Compound, Symmetry, System, measured, Theory, Remark, Result
wurtzite copper monoiodide, -, [0001] axis strained uniaxially by +1%, unstrained CuI (F-43m): static permittivity = 6.5, PBE, doubtful, static dielectric constant ε0 7.7
TaNbCo4, "R-3m, no. 166", ferromagnetic (11-20) sheets with alternating magnetization, -, r2SCAN, -, calculated energy gap 0.00 eV
silicon(IV) oxide, "P6222, no. 180", [1-100] axis strained uniaxially by +1.5%, "unstrained SiO2 (P42/mnm): optical gap = 8.75 eV (single crystal, 290 K, optical absorption threshold)", HSE06, -, calculated minimum direct band gap 7.535 eV
KLaHf2O6, "P4/mmm, no. 123", under 3 GPa, -, PBEsol, -, (V − V0)/V0 -1.605 %